{"compound": "SrLa2Ga3", "space_group": "#123", "method": "PBEsol", "C33 [GPa]": 67.21, "C44 [GPa]": 35.19, "Voigt-Reuss-Hill Poisson ratio ν_VRH": 0.269, "longitudinal wave speed c_L in a polycrystal [km/s]": 3.696, "v_t (polycrystal) [km/s]": 2.077, "θ_D from elastic constants [K]": 231.1}
{"compound": "Hf3AuAl3Si2", "space_group": "#189", "method": "PBEsol", "C33 [GPa]": 202.9, "C44 [GPa]": 84.45, "Voigt-Reuss-Hill Poisson ratio ν_VRH": 0.334, "longitudinal wave speed c_L in a polycrystal [km/s]": 4.706, "v_t (polycrystal) [km/s]": 2.351, "θ_D from elastic constants [K]": 307.1}
{"compound": "Sc3Pb", "space_group": "#194", "method": "r2SCAN", "C33 [GPa]": 111.9, "C44 [GPa]": 44.75, "Voigt-Reuss-Hill Poisson ratio ν_VRH": 0.295, "longitudinal wave speed c_L in a polycrystal [km/s]": 4.253, "v_t (polycrystal) [km/s]": 2.295, "θ_D from elastic constants [K]": 266.1}
{"compound": "Ta2NbMoC3", "space_group": "#160", "method": "PBEsol", "C33 [GPa]": 519.4, "C44 [GPa]": 141.6, "Voigt-Reuss-Hill Poisson ratio ν_VRH": 0.278, "longitudinal wave speed c_L in a polycrystal [km/s]": 6.546, "v_t (polycrystal) [km/s]": 3.632, "θ_D from elastic constants [K]": 528.2}
{"compound": "Ta3Mn2", "space_group": "#166", "method": "HSE06", "C33 [GPa]": 364.2, "C44 [GPa]": 133.0, "Voigt-Reuss-Hill Poisson ratio ν_VRH": 0.281, "longitudinal wave speed c_L in a polycrystal [km/s]": 5.160, "v_t (polycrystal) [km/s]": 2.848, "θ_D from elastic constants [K]": 382.1}
{"compound": "SrPdSi3", "space_group": "#107", "measured": "Debye temperature 359 K (polycrystal, calorimetric, low-temperature heat capacity)", "method": "PBEsol", "C33 [GPa]": 156.8, "C44 [GPa]": 59.73, "Voigt-Reuss-Hill Poisson ratio ν_VRH": 0.292, "longitudinal wave speed c_L in a polycrystal [km/s]": 5.608, "v_t (polycrystal) [km/s]": 3.042, "θ_D from elastic constants [K]": 384.2}
{"compound": "Ti2NbAlC2", "space_group": "#156", "method": "PBEsol", "C33 [GPa]": 305.5, "C44 [GPa]": 142.3, "Voigt-Reuss-Hill Poisson ratio ν_VRH": 0.202, "longitudinal wave speed c_L in a polycrystal [km/s]": 8.257, "v_t (polycrystal) [km/s]": 5.048, "θ_D from elastic constants [K]": 711.1}
{"compound": "AlB2-type ScB2", "measured": "Debye temperature 550 K (calorimetric, low temperature, acoustic modes only convention, low-temperature heat capacity)", "method": "PBEsol", "C33 [GPa]": 382.0, "C44 [GPa]": 195.3, "Voigt-Reuss-Hill Poisson ratio ν_VRH": 0.123, "longitudinal wave speed c_L in a polycrystal [km/s]": 11.21, "v_t (polycrystal) [km/s]": 7.351, "θ_D from elastic constants [K]": 1118}
{"compound": "TaHfMoS6", "space_group": "#156", "method": "r2SCAN+D3(BJ)", "C33 [GPa]": 47.05, "C44 [GPa]": 11.05, "Voigt-Reuss-Hill Poisson ratio ν_VRH": 0.257}
{"compound": "Ni4PtAl5", "space_group": "#123", "method": "PBEsol", "C33 [GPa]": 220.4, "C44 [GPa]": 116.4, "Voigt-Reuss-Hill Poisson ratio ν_VRH": 0.340}
{"compound": "ZnLaPt2Al2", "space_group": "#164", "method": "PBEsol", "C33 [GPa]": 128.2, "C44 [GPa]": 25.82, "Voigt-Reuss-Hill Poisson ratio ν_VRH": 0.368, "longitudinal wave speed c_L in a polycrystal [km/s]": 4.024, "v_t (polycrystal) [km/s]": 1.840, "θ_D from elastic constants [K]": 233.1}
{"compound": "PtSn2Se6", "space_group": "R-3", "method": "rVV10", "C33 [GPa]": 30.37, "C44 [GPa]": 12.75, "Voigt-Reuss-Hill Poisson ratio ν_VRH": 0.272}
{"compound": "NaBGeO4", "space_group": "I-4", "method": "PBEsol", "C33 [GPa]": 127.5, "C44 [GPa]": 46.20, "Voigt-Reuss-Hill Poisson ratio ν_VRH": 0.282, "longitudinal wave speed c_L in a polycrystal [km/s]": 6.634, "v_t (polycrystal) [km/s]": 3.655, "θ_D from elastic constants [K]": 537.3}
{"compound": "RuNiSn4", "space_group": "#166", "method": "PBEsol", "C33 [GPa]": 156.4, "C44 [GPa]": 41.03, "Voigt-Reuss-Hill Poisson ratio ν_VRH": 0.353, "longitudinal wave speed c_L in a polycrystal [km/s]": 4.210, "v_t (polycrystal) [km/s]": 2.007, "θ_D from elastic constants [K]": 246.2}
{"compound": "SrAuPdSi2", "space_group": "I-4m2", "method": "PBEsol", "C33 [GPa]": 172.7, "C44 [GPa]": 58.47, "intraband plasma frequency ω_p (isotropic average) [eV]": 5.290, "Drude ħω_p (ab-plane component) [eV]": 5.026, "Drude plasma frequency for light polarized along c [eV]": 5.784, "directionally averaged resistivity–mean free path product [10⁻¹⁶ Ω m²]": 12.62}
{"compound": "Zr3PtSe8", "space_group": "#164", "method": "rVV10", "C33 [GPa]": 41.89, "C44 [GPa]": 13.14, "Voigt-Reuss-Hill Poisson ratio ν_VRH": 0.241}
{"compound": "La2PtNiB2N2", "space_group": "#115", "method": "PBEsol", "C33 [GPa]": 301.5, "C44 [GPa]": 74.57, "Voigt-Reuss-Hill Poisson ratio ν_VRH": 0.303, "longitudinal wave speed c_L in a polycrystal [km/s]": 5.585, "v_t (polycrystal) [km/s]": 2.968, "θ_D from elastic constants [K]": 415.9}
{"compound": "Ba2Li", "space_group": "#140", "method": "PBEsol", "C33 [GPa]": 13.35, "C44 [GPa]": 6.13, "intraband plasma frequency ω_p (isotropic average) [eV]": 2.241, "Drude ħω_p (ab-plane component) [eV]": 2.291, "Drude plasma frequency for light polarized along c [eV]": 2.137, "directionally averaged resistivity–mean free path product [10⁻¹⁶ Ω m²]": 25.54}
{"compound": "LaIn2Al", "space_group": "#123", "method": "HSE06", "C33 [GPa]": 102.7, "C44 [GPa]": 36.17, "Voigt-Reuss-Hill Poisson ratio ν_VRH": 0.240, "longitudinal wave speed c_L in a polycrystal [km/s]": 4.043, "v_t (polycrystal) [km/s]": 2.364, "θ_D from elastic constants [K]": 265.8}
{"compound": "Ca2NiPtN", "space_group": "#123", "method": "HSE06", "C33 [GPa]": 310.4, "C44 [GPa]": 33.54, "Voigt-Reuss-Hill Poisson ratio ν_VRH": 0.275, "longitudinal wave speed c_L in a polycrystal [km/s]": 4.835, "v_t (polycrystal) [km/s]": 2.696, "θ_D from elastic constants [K]": 344.3}
{"compound": "Hf2Nb2Zn", "space_group": "I4/mmm", "method": "PBEsol", "C33 [GPa]": 174.3, "C44 [GPa]": 59.31, "intraband plasma frequency ω_p (isotropic average) [eV]": 5.227, "Drude ħω_p (ab-plane component) [eV]": 5.940, "Drude plasma frequency for light polarized along c [eV]": 3.375, "directionally averaged resistivity–mean free path product [10⁻¹⁶ Ω m²]": 7.870}
{"compound": "Ba2CuAu", "space_group": "#194", "method": "PBEsol", "C33 [GPa]": 21.13, "C44 [GPa]": 4.51, "highest Gamma-point phonon wavenumber of the calculated cell [cm-1]": 148.3, "ΔE_mix vs. P63/mmc BaCu and P63/mmc BaAu [meV per atom]": -41.89, "Voigt-Reuss-Hill Poisson ratio ν_VRH": 0.313, "longitudinal wave speed c_L in a polycrystal [km/s]": 2.233}
{"compound": "ordered Ir2NiAl0.5In2.5", "space_group": "#139", "method": "PBEsol", "C33 [GPa]": 192.4, "C44 [GPa]": 85.76, "Voigt-Reuss-Hill Poisson ratio ν_VRH": 0.359, "longitudinal wave speed c_L in a polycrystal [km/s]": 4.385, "v_t (polycrystal) [km/s]": 2.057, "θ_D from elastic constants [K]": 276.4}
{"compound": "CaMg2Sb2", "space_group": "#164", "system": "at 4 GPa", "measured": "CaMg2Sb2 (P-3m1) at ambient pressure: longitudinal speed of sound 4.33 km/s (polycrystal), transverse speed of sound 2.716 km/s (polycrystal)", "method": "PBEsol", "C33 [GPa]": 87.21, "C44 [GPa]": 37.49, "Voigt-Reuss-Hill Poisson ratio ν_VRH": 0.271, "longitudinal wave speed c_L in a polycrystal [km/s]": 4.849, "v_t (polycrystal) [km/s]": 2.720, "θ_D from elastic constants [K]": 305.3}
{"compound": "Nb2Ti3Mn", "space_group": "#166", "method": "PBEsol", "C33 [GPa]": 263.7, "C44 [GPa]": 54.29, "Voigt-Reuss-Hill Poisson ratio ν_VRH": 0.330, "longitudinal wave speed c_L in a polycrystal [km/s]": 6.001, "v_t (polycrystal) [km/s]": 3.020, "θ_D from elastic constants [K]": 402.8}
{"compound": "MnNiSi4", "space_group": "P4/mmm", "method": "PBEsol", "C33 [GPa]": 376.4, "C44 [GPa]": 103.4, "Voigt-Reuss-Hill Poisson ratio ν_VRH": 0.281, "longitudinal wave speed c_L in a polycrystal [km/s]": 7.692, "v_t (polycrystal) [km/s]": 4.245, "θ_D from elastic constants [K]": 603.4}
{"compound": "SrV2PdSe8", "space_group": "#147", "method": "PBEsol", "C33 [GPa]": 58.86, "C44 [GPa]": 18.45, "Voigt-Reuss-Hill Poisson ratio ν_VRH": 0.346, "longitudinal wave speed c_L in a polycrystal [km/s]": 3.366, "v_t (polycrystal) [km/s]": 1.633, "θ_D from elastic constants [K]": 190.2}
{"compound": "Mg4IrPtIn2", "space_group": "#187", "method": "PBEsol", "C33 [GPa]": 146.4, "C44 [GPa]": 24.15, "Voigt-Reuss-Hill Poisson ratio ν_VRH": 0.346, "longitudinal wave speed c_L in a polycrystal [km/s]": 4.166, "v_t (polycrystal) [km/s]": 2.022, "θ_D from elastic constants [K]": 252.6}
{"compound": "HfZrN2O", "space_group": "#107", "method": "LDA", "C33 [GPa]": 290.9, "C44 [GPa]": 16.28, "Voigt-Reuss-Hill Poisson ratio ν_VRH": 0.395, "longitudinal wave speed c_L in a polycrystal [km/s]": 6.051, "v_t (polycrystal) [km/s]": 2.525, "θ_D from elastic constants [K]": 330.9}
{"compound": "YNi2In", "space_group": "#194", "method": "PBEsol", "C33 [GPa]": 130.6, "C44 [GPa]": 46.44, "Voigt-Reuss-Hill Poisson ratio ν_VRH": 0.333, "longitudinal wave speed c_L in a polycrystal [km/s]": 4.548, "v_t (polycrystal) [km/s]": 2.276, "θ_D from elastic constants [K]": 294.8}
{"compound": "K2Ca2BiAs", "space_group": "#99", "method": "LDA", "C33 [GPa]": 37.46, "C44 [GPa]": 6.41, "Voigt-Reuss-Hill Poisson ratio ν_VRH": 0.291, "longitudinal wave speed c_L in a polycrystal [km/s]": 3.191, "v_t (polycrystal) [km/s]": 1.731, "θ_D from elastic constants [K]": 176.7}
{"compound": "ordered Rb2S0.5Se0.5", "space_group": "#123", "method": "vdW-DF-cx", "C33 [GPa]": 32.63, "C44 [GPa]": 5.87, "Voigt-Reuss-Hill Poisson ratio ν_VRH": 0.327, "longitudinal wave speed c_L in a polycrystal [km/s]": 3.057, "v_t (polycrystal) [km/s]": 1.551, "θ_D from elastic constants [K]": 151.1}